{"compound": "cubic SrSnO3", "space_group": "Pm-3m", "method": "vdW-DF-C09", "average volume per atom [A^3/atom]": 13.7, "experiment": "SrSnO3 (Pnma): volume = 13.07 Å³/atom (diffraction)"}
{"compound": "tetragonal TiHfPb2O6", "space_group": "P4mm, tetragonal", "method": "PBE+U", "average volume per atom [A^3/atom]": 13.8}